Computed values

formula  symmetry  method  mean atomic volume [A^3/atom]  experiment
orthorhombic Zn3CaO4  No. 38  SevenNet-0 (machine-learned potential)  14.2  -
monoclinic SnAuNaSe2  No. 13  DFT-r2SCAN  27.5  -
zircon-type hafnium(IV) silicate  -  WC  10.7  volume = 10.73 Å³/atom (diffraction)
double perovskite NbScBa2O6  No. 225  DFT-HSE06  13.9  -
rhombohedral lead hafnium oxide  No. 148  optB88-vdW  16.2  PbHfO3 (Pbam): volume = 14.10 Å³/atom (100 K, diffraction)
triclinic ScPOTeSe2  No. 1  DFT-r2SCAN  26.4  -
CaLaPt4  C2/m  HISS  22.3  -
rhombohedral PbCdLi2Br6  No. 146  DFT-PBEsol  27.0  -